1. FeAl (Pm-3m), -0.8% biaxial strain in the (111) plane: rev-vdW-DF2 D(E) averaged from about 0.2 eV below to about 0.2 eV above EF 1.127 states/eV per atom, average vF 3.143 10⁵ m/s, spin polarization near the Fermi level -67.96 %, largest local magnetic moment (spin contribution) 0.643 μB, ΔE vs. the undeformed cell 1.984 meV/atom, average in-plane normal stress (+ tensile, − compressive) -3.452 GPa [expt.: unstrained FeAl (Pm-3m): ordered moment 0 μB (for Fe)]
2. Ba3HfZr2Sb6 (C2/m): BEEF-vdW D(E) averaged from about 0.4 eV below to about 0.4 eV above EF 0.304 states/eV per atom
3. NbAlO4 (P2/c): MACE-MPA-0 (machine-learned potential) lowest zone-center optical phonon frequency (negative if imaginary) 137.4 cm⁻¹
4. Ba2Sc2O5 (Pbam), at 8 GPa: hybrid DFT (HSE06) volume 14.6 Å3/atom